{"formula": "strontium titanium trioxide", "sg": "No. 38", "case": "+1.6% uniaxial deformation along [100]", "xc": "PET-MAD-S 1.6 (machine-learned potential)", "cell volume per atom [Å3/atom]": 12.0, "observed": "unstrained SrTiO3 (Pm-3m): volume 11.91 Å³/atom (diffraction)"}
{"formula": "Co3PtGe2Si2", "sg": "No. 6", "case": "-1% uniaxial deformation along [001]", "xc": "DFT-r2SCAN", "d_max from Co to its first coordination shell [Å]": 2.898, "mean ε_trans [%]": 0.336}
{"formula": "EuZrPd4As2", "sg": "R-3m", "case": "at 2 GPa", "xc": "DFT-PBEsol", "cell volume per atom [Å3/atom]": 17.5}
{"formula": "RbFe2F7", "sg": "Cmmm", "xc": "DFT-r2SCAN", "total magnetic moment per atom [Bohr magnetons per atom]": 0.00}
{"formula": "murdochite-type MnNi6O8", "case": "-1% uniaxial deformation along [110]", "xc": "DFT-PBE", "remark": "not the ground state", "density of states within about 0.4 eV of the Fermi energy [states/eV per atom]": 0.484, "spin polarization near the Fermi level [%]": -13.06, "maximum local spin moment [μ_B]": 2.736, "E_strained − E_unstrained [meV per atom]": 0.474, "σ (uniaxial, tension positive) [GPa]": -1.354}
{"formula": "SnCu4P4", "sg": "No. 215", "xc": "DFT-r2SCAN", "mass density [g cm⁻³]": 5.069, "average nearest-neighbour interatomic distance [Å]": 2.306, "a [Å]": 5.460, "average nearest-neighbor distance at the 5-coordinate P site [Å]": 2.344}
{"formula": "Ni2TlNaO3", "sg": "No. 19", "xc": "DFT-r2SCAN", "total magnetic moment per atom [Bohr magnetons per atom]": 0.00}
{"formula": "Ge2Sb2Se5", "sg": "No. 164", "xc": "DFT-HSE06", "calculated lowest direct band-gap energy E_dir [eV]": 0.367}
{"formula": "GaSbSe3", "case": "2D sheet", "xc": "DFT-PBE", "remark": "doubtful", "E_vac − E_CBM [eV]": 4.23}
{"formula": "HNiO2", "sg": "Cmcm", "case": "on the lattice of HFeO2", "xc": "DFT (LDA)", "calculated band gap [eV]": 0.00, "observed": "HNiO2 (phase not stated): optical gap 1.75 eV (approximate, n-type, charged electrode material, optical absorption)"}
{"formula": "Ga2InN3", "sg": "No. 186", "case": "(0001) in-plane biaxial strain of -1.5%, no out-of-plane cell relaxation", "xc": "DFT-PBE", "average nearest-neighbour interatomic distance [Å]": 1.978, "shortest N–neighbor distance in the first coordination shell [Å]": 1.931, "d_max from N to its first coordination shell [Å]": 2.180}
{"formula": "2H-Si0.5Ge0.5", "case": "biaxially strained by +1.6% in the (10-10) plane", "xc": "Tersoff (force field)", "wavenumber of the lowest-lying optical phonon at the Brillouin zone centre (negative if imaginary) [cm⁻¹]": 126.7}
{"formula": "AlInNSb", "sg": "No. 156", "xc": "DFT-PBEsol", "cell volume per atom [Å3/atom]": 21.4}
{"formula": "GaIn2BaNaP4", "sg": "No. 111", "case": "-3% uniaxial deformation along [001]", "xc": "DFT-PBE", "E_strained − E_unstrained [meV per atom]": 2.683, "σ (uniaxial, tension positive) [GPa]": -0.956}
{"formula": "ordered IrNiSi0.5Ge1.5", "sg": "No. 6", "case": "biaxially strained by +3% in the (001) plane", "xc": "DFT-PBEsol", "cell volume per atom [Å3/atom]": 14.4}
{"formula": "PbZnSiS4", "sg": "R3m", "case": "at 1.5 GPa", "xc": "optB88-vdW", "density of states within about 0.2 eV of the Fermi energy [states/eV per atom]": 0.305}